Computed values

| formula | symmetry | case | method | remark | result | expt. |
|---|---|---|---|---|---|---|
| Pd2InF8 (palladium indium fluoride) | #12 | - | PBEsol | without LO-TO splitting | highest Γ-point phonon frequency 584 cm-1 | - |
| CaAuSb (calcium gold antimonide) | #186 | +2.4% uniaxial strain along [1-100], other dimensions held | r2SCAN | - | theoretical energy band gap 0.0 eV | - |
| Co2PtNi | I4/mmm | -1% biaxial strain in the (100) plane | PBEsol | - | V/N 12 Å3/atom | - |
| MoPd3 intermetallic | #166 | - | PBEsol | without LO-TO splitting | highest Γ-point phonon frequency 240 cm-1 | - |
| wurtzite ZnTe | P63mc | +1.2% biaxial strain in the (10-10) plane | PET-MAD-S 1.6 (machine-learned potential) | - | V/N 29 Å3/atom | unstrained ZnTe (P63mc): volume = 27.59 Å³/atom (diffraction) |
| Cs2LaAgBr6 (cesium lanthanum silver bromide) | #225 | - | HSE06 | - | theoretical energy band gap 4.7 eV | - |
| ScTiAg8 intermetallic | #83 | - | PBEsol | - | softest optical mode frequency at q = 0 (negative if unstable) 87.89 cm-1 | - |
| CaCu2Ga3 | P6/mmm | - | PBEsol | - | V/N 16 Å3/atom | - |